DFT results

With optB88-vdW, we obtain for MnFeNi in P3m1, no. 156 (-0.75% [0001] uniaxial strain) a D(E) averaged from about 0.2 eV below to about 0.2 eV above E_F of 1.355 states/eV per atom, a Fermi velocity averaged over the Fermi surface of 2.685 10⁵ m/s, an elastic strain energy of 0.816 meV/atom and an applied uniaxial stress (σ > 0 for tension) of -3.308 GPa.
Calculations on Co2Ag2Al3 in Cm, no. 8 (+2% [001] uniaxial strain) with DFT (PBE) yield a D(E) averaged from about 0.2 eV below to about 0.2 eV above E_F of 0.492 states/eV per atom, an elastic strain energy of 1.852 meV/atom and an applied uniaxial stress (σ > 0 for tension) of 2.020 GPa.
Calculations on AlCu in P-6m2, no. 187 (ε = +2% along [1-100], all other strain components zero) with AM05 yield a D(E) averaged from about 0.2 eV below to about 0.2 eV above E_F of 0.248 states/eV per atom, a Fermi velocity averaged over the Fermi surface of 8.308 10⁵ m/s, an elastic strain energy of 2.252 meV/atom and an applied uniaxial stress (σ > 0 for tension) of 3.138 GPa.
With DFT (PBEsol), we obtain for SrNi2BiP in I4mm, no. 107 a D(E) averaged from about 0.2 eV below to about 0.2 eV above E_F of 0.777 states/eV per atom.
With DFT (PBEsol), we obtain for ordered Si0.5Sn0.5 in Pm-3m, no. 221 (at p = 2 GPa) a D(E) averaged from about 0.2 eV below to about 0.2 eV above E_F of 0.508 states/eV per atom, a Fermi velocity averaged over the Fermi surface of 15.08 10⁵ m/s and a relative enthalpy ΔH vs. the I-4m2 polymorph of 92.44 meV/atom.
Calculations on BaLaZn2Ge2 in P-6m2 (on the lattice of BaSrZn2Ge2) with DFT (PBE) yield a D(E) averaged from about 0.2 eV below to about 0.2 eV above E_F of 0.446 states/eV per atom.
Calculations on AlBAs2 in P3m1, no. 156 with DFT-LDA yield a D(E) averaged from about 0.2 eV below to about 0.2 eV above E_F of 0.313 states/eV per atom.
With r2SCAN meta-GGA, we obtain for RhPt in R-3m, no. 166 a D(E) averaged from about 0.2 eV below to about 0.2 eV above E_F of 1.634 states/eV per atom and a Fermi velocity averaged over the Fermi surface of 4.373 10⁵ m/s.
With DFT (PBE), we obtain for Sc5N4P in C2/m, no. 12 (-0.5% [010] uniaxial strain) a D(E) averaged from about 0.2 eV below to about 0.2 eV above E_F of 0.091 states/eV per atom, an elastic strain energy of 0.299 meV/atom and an applied uniaxial stress (σ > 0 for tension) of -1.415 GPa.
Calculations on SrPd2Si2 in I4/mmm, no. 139 with DFT (PBEsol) yield a D(E) averaged from about 0.2 eV below to about 0.2 eV above E_F of 0.572 states/eV per atom.
Calculations on CoIn3 in P63/mmc with r2SCAN meta-GGA (remark: doubtful) yield a D(E) averaged from about 0.2 eV below to about 0.2 eV above E_F of 0.678 states/eV per atom.
With DFT-LDA, we obtain for CdSn3O4 in Pmm2, no. 25 (at p = 1.5 GPa) (remark: doubtful) a D(E) averaged from about 0.2 eV below to about 0.2 eV above E_F of 0.125 states/eV per atom.
Calculations on Hf2Ni2Al in P4/mbm, no. 127 (+0.8% isotropic strain within the (001) plane) with DFT (PBEsol) yield a D(E) averaged from about 0.2 eV below to about 0.2 eV above E_F of 0.628 states/eV per atom.
With DFT (PBE), we obtain for Ta2NbWC4 in P-6m2, no. 187 a D(E) averaged from about 0.2 eV below to about 0.2 eV above E_F of 0.656 states/eV per atom.
Calculations on ScGe2InTe5 in P3m1, no. 156 with r2SCAN meta-GGA (remark: doubtful) yield a D(E) averaged from about 0.2 eV below to about 0.2 eV above E_F of 0.106 states/eV per atom.
With r2SCAN meta-GGA, we obtain for PdAu in R-3m, no. 166 (under biaxial strain of +2.4% in the (0001) plane, other dimensions fixed) a D(E) averaged from about 0.2 eV below to about 0.2 eV above E_F of 0.596 states/eV per atom, a Fermi velocity averaged over the Fermi surface of 5.221 10⁵ m/s, an elastic strain energy of 19.64 meV/atom and an avg. in-plane stress (+ = tension) of 7.485 GPa.
With PBE+D3(BJ), we obtain for hcp copper a D(E) averaged from about 0.2 eV below to about 0.2 eV above E_F of 0.321 states/eV per atom, a Fermi velocity averaged over the Fermi surface of 9.707 10⁵ m/s and an energy relative to fcc of 8.03 meV/atom.
With r2SCAN+rVV10, we obtain for Mg4Sb2Se in P4/mmm, no. 123 a D(E) averaged from about 0.2 eV below to about 0.2 eV above E_F of 0.358 states/eV per atom.
Calculations on B2 cobalt aluminide in Pm-3m, no. 221 with DFT (PBE) yield a D(E) averaged from about 0.2 eV below to about 0.2 eV above E_F of 0.408 states/eV per atom and a Fermi velocity averaged over the Fermi surface of 3.253 10⁵ m/s.
With r2SCAN meta-GGA, we obtain for NaLiBa6N2 in P-6m2 a D(E) averaged from about 0.2 eV below to about 0.2 eV above E_F of 0.686 states/eV per atom.
When AuZn (Pm-3m) is measured, the C11 is 147.4 GPa (single crystal, experiment) and the C12 is 133.9 GPa (single crystal, experiment). Calculations on B2 AuZn in Pm-3m with DFT-LDA yield a D(E) averaged from about 0.2 eV below to about 0.2 eV above E_F of 0.228 states/eV per atom, a Fermi velocity averaged over the Fermi surface of 15.37 10⁵ m/s, an isotropic shear modulus μ (Hill approximation) of 27.29 GPa, a Young's modulus (Voigt–Reuss–Hill average) of 77.44 GPa, an elastic constant C11 of 169.6 GPa and an elastic constant C12 of 154.5 GPa.
With DFT (PBE), we obtain for Ru2RhNiAl4 in R-3m (-3% uniaxial strain along [0001]) a D(E) averaged from about 0.2 eV below to about 0.2 eV above E_F of 0.190 states/eV per atom, an elastic strain energy of 12.15 meV/atom and an applied uniaxial stress (σ > 0 for tension) of -10.35 GPa.
With RPBE, we obtain for IrNi3Ge2Si2 in Pm, no. 6 (under biaxial strain of +3% in the (001) plane, other dimensions fixed) a D(E) averaged from about 0.2 eV below to about 0.2 eV above E_F of 0.313 states/eV per atom.
With AM05, we obtain for WC-type tantalum nitride a D(E) averaged from about 0.2 eV below to about 0.2 eV above E_F of 0.035 states/eV per atom.
Calculations on WMoO2S2 in P-6m2 (at 6 GPa) with rSCAN yield a D(E) averaged from about 0.2 eV below to about 0.2 eV above E_F of 0.112 states/eV per atom.
Calculations on ordered Sn0.5Ge0.5 in P6_3/mmc, no. 194 with SCAN (remark: doubtful) yield a D(E) averaged from about 0.2 eV below to about 0.2 eV above E_F of 0.450 states/eV per atom.
With WC, we obtain for rock-salt ZrN in Fm-3m a D(E) averaged from about 0.2 eV below to about 0.2 eV above E_F of 0.324 states/eV per atom and a Fermi velocity averaged over the Fermi surface of 10.41 10⁵ m/s.
Calculations on BaNi2As2 in C2/m, no. 12 with DFT (PBE) yield a D(E) averaged from about 0.2 eV below to about 0.2 eV above E_F of 0.701 states/eV per atom.
With DFT (PBEsol), we obtain for TaSi in P6_3/mmc, no. 194 (at p = 1.5 GPa) a D(E) averaged from about 0.2 eV below to about 0.2 eV above E_F of 0.803 states/eV per atom.
With r2SCAN+rVV10, we obtain for PbHfCSn in Pmm2, no. 25 a D(E) averaged from about 0.2 eV below to about 0.2 eV above E_F of 0.440 states/eV per atom and a Fermi velocity averaged over the Fermi surface of 5.415 10⁵ m/s.
With rev-vdW-DF2, we obtain for Sn4Si3C in Pm, no. 6 a D(E) averaged from about 0.2 eV below to about 0.2 eV above E_F of 0.297 states/eV per atom, an isotropic shear modulus μ (Hill approximation) of 22.22 GPa and a Young's modulus (Voigt–Reuss–Hill average) of 58.18 GPa.
With DFT (PBE), we obtain for ordered Hf1.5Zr1.5N2 in C2/m, no. 12 (+1.5% [001] uniaxial strain) a D(E) averaged from about 0.2 eV below to about 0.2 eV above E_F of 0.412 states/eV per atom, an elastic strain energy of 2.972 meV/atom and an applied uniaxial stress (σ > 0 for tension) of 4.615 GPa.